[M06-HF] C18H12Br4 (space group No. 2), +2.4% biaxial strain in the (001) plane: theoretical energy band gap = 6.80 eV
[DFT (LDA)] CrFeSi2 (space group No. 225): electronic DOS in a window of about ±0.2 eV centered on the Fermi energy = 1.254 states/eV per atom, ⟨vF⟩ = 2.468 10⁵ m/s, spin polarization near EF = -34.04 %, largest local magnetic moment (spin contribution) = 0.542 μB
[SevenNet-l3i5 (machine-learned potential)] Co4Ni3Cu (space group P2/m), +2% uniaxial strain along [010], other dimensions held: strain energy = 4.904 meV atom⁻¹, uniaxial stress (tension positive) = 7.022 GPa
[DFT (r2SCAN)] ordered Cs0.5Rb1.5S (space group No. 115): reciprocal of the direction-averaged inverse hole effective mass = 2.380 m_e, GH = 6.79 GPa, E_VRH = 17.98 GPa, C11 = 25.75 GPa, C12 = 14.13 GPa
[SevenNet-0 (machine-learned potential)] ilmenite-type manganese metagermanate (space group No. 148), -1% biaxial strain in the (0001) plane: volume per atom = 10.8 A^3/atom; vs measured: unstrained MnGeO3 (Pbca): volume = 12.20 Å³/atom (diffraction)
[DFT (r2SCAN)] ordered Cu2HgSn0.5Ge0.5Se4 (space group No. 38): volume per atom = 24.0 A^3/atom
[hybrid DFT (HSE06)] Li2CaPbCl6 (space group No. 146), +3% uniaxial strain along [0001]: length of lattice vector a = 6.789 Å, c = 18.88 Å, ρ = 3.133 g cm⁻³, average nearest-neighbor distance = 2.533 Å, shortest Cl–neighbor distance in the first coordination shell = 2.423 Å, d_max from Cl to its first coordination shell = 2.949 Å
[MS1] LuSiO (space group No. 166): theoretical min. direct gap = 1.508 eV
[PET-OMat-S (machine-learned potential)] RbNaCuP (space group No. 11): volume per atom = 26.8 A^3/atom
[HSEsol] La2Ga2In2O (space group No. 139): volume per atom = 23.6 A^3/atom
[DFT (r2SCAN)] Ti4C3Pb (space group No. 166): heat of formation = -0.88 eV/atom
[r²SCAN+D3(BJ)] C10H6Te2 (space group P-1): reciprocal of the direction-averaged inverse hole effective mass = 1.768 m_e
[DFT-PBEsol] AgMnInTe3 (space group No. 8), spins 120° spiral: average nearest-neighbor distance = 2.695 Å
[DFT (r2SCAN)] CsRbWO4 (space group No. 82), on the lattice of CsRbOsO4 (remark: doubtful): reciprocal of the direction-averaged inverse hole effective mass = 5.836 m_e
[DFT (LDA)] CrVZrN3 (space group No. 156), +1.5% biaxial strain in the (0001) plane, other dimensions held: strain energy = 8.948 meV atom⁻¹, average in-plane stress (tensile positive) = 9.867 GPa
[PBEsol+DMFT] IrCo3 (space group Pm-3m), on the lattice of IrPd3: largest paramagnetic-state d-shell local moment at long times = 1.640 μB, maximum instantaneous local moment of a d shell = 1.941 μB, quasi-particle mass in units of the bare band mass = 6.344
[TPSS] MgPb4S4Se (space group No. 160): theoretical energy band gap = 0.40 eV
[rev-vdW-DF2] molybdenum(IV) chloride (space group No. 12): theoretical energy band gap = 0.00 eV
[hybrid DFT (HSE06)] Li2SiSeO6 (space group No. 146): volume per atom = 9.0 A^3/atom
[mTASK] Ga4Te2SeS (space group Pm), -1% uniaxial strain along [010]: theoretical energy band gap = 1.56 eV
[DFT (LDA)] ZnInF6 (space group No. 148), +2.4% uniaxial strain along [0001]: electronic DOS in a window of about ±0.2 eV centered on the Fermi energy = 1.350 states/eV per atom
[DFT (r2SCAN)] TiRu2RhAl2 (space group P4mm): heat of formation = -0.92 eV/atom
[DFT (r2SCAN)] ordered Zr0.75Ti0.25As (space group No. 156), at 2.5 GPa: electronic DOS in a window of about ±0.2 eV centered on the Fermi energy = 0.345 states/eV per atom
[rev-vdW-DF2] PtTaBr6 (space group C2/m): electronic DOS in a window of about ±0.2 eV centered on the Fermi energy = 0.433 states/eV per atom